Calculated properties

## Pt2BeAl [Fm-3m], (111) surface
r²SCAN results
work function: 4.78 eV

## rock-salt scandium monosulfide (100)
r²SCAN results
work function: 2.73 eV

## cubic intermetallic BaSrPdAg (110) [F-43m]
r2SCAN+rVV10 results
work function: 2.25 eV

## tetragonal barium silver germanide (BaAg2Ge2) [I4/mmm], (112)-oriented surface
PBE results
work function: 3.66 eV

## Cr3Si-type Mo3Sn (211)
r²SCAN results
work function: 4.30 eV

## tetragonal zirconium aluminum silicide (ZrAlSi) [I41/amd], (110)-oriented surface
r²SCAN results
work function: 3.83 eV

## hexagonal yttrium beryllium germanide (YBeGe) [P63/mmc], (10-12)-oriented surface
r2SCAN+rVV10 results
work function: 3.83 eV

## orthorhombic calcium thorium germanide (CaThGe3) [Pmma], (100)-oriented surface, another cut
r²SCAN results
work function: 2.22 eV

## ThCr2Si2-type LuIr2Si2 [I4/mmm], (001) surface, another cut
r2SCAN+rVV10 results
work function: 2.96 eV

## orthorhombic yttrium rhodium arsenide (YRhAs) [Pnma], (101)-oriented surface
r²SCAN results
work function: 3.14 eV

## rhombohedral rhodium lead boride (Rh3PbB2) [R-3m], (0001)-oriented surface
r2SCAN+rVV10 results
work function: 4.46 eV

## tetragonal diplatinum silicide (112)
r2SCAN+rVV10 results
work function: 5.31 eV
lab value: Pt2Si (I4/mmm): work function 5.17 eV (photoemission in ultrahigh vacuum)

## C15 SrPd2 (100)
r²SCAN results
work function: 3.05 eV

## tetragonal sodium nickel phosphide (NaNi2P2) [I4/mmm], (103)-oriented surface, no spin
PBE results
work function: 3.81 eV

## Ba2Bi3 [Immm], (101) surface
PBE results
work function: 3.06 eV

## hexagonal close-packed yttrium (11-20)
r²SCAN results
work function: 3.01 eV
lab value: Y (P63/mmc): work function 3.1 eV (photoelectric measurement)

## Zr3Ni2 [Cmmm], (041) surface, no spin
r²SCAN results
work function: 3.80 eV

## hexagonal intermetallic Ba3Al5 (0001) [P63/mmc]
PBE results
work function: 2.41 eV

## cubic intermetallic ThPb3 (110) [Pm-3m]
PBE results
work function: 3.50 eV

## cubic intermetallic CeIr3 (221) [Pm-3m]
PBE results
work function: 3.95 eV

## Co2Si-type dinickel germanide (013), no spin
r²SCAN results
work function: 4.94 eV

## CaBe2Ge2-type BaPt2As2 (103)
r²SCAN results
work function: 3.72 eV

## rhombohedral nickel subsulfide (10-11) [R32], no spin
PBE results
work function: 4.63 eV

## Hf3Nb2Ga3 [P63/mcm], (21-30) surface
r²SCAN results
work function: 4.19 eV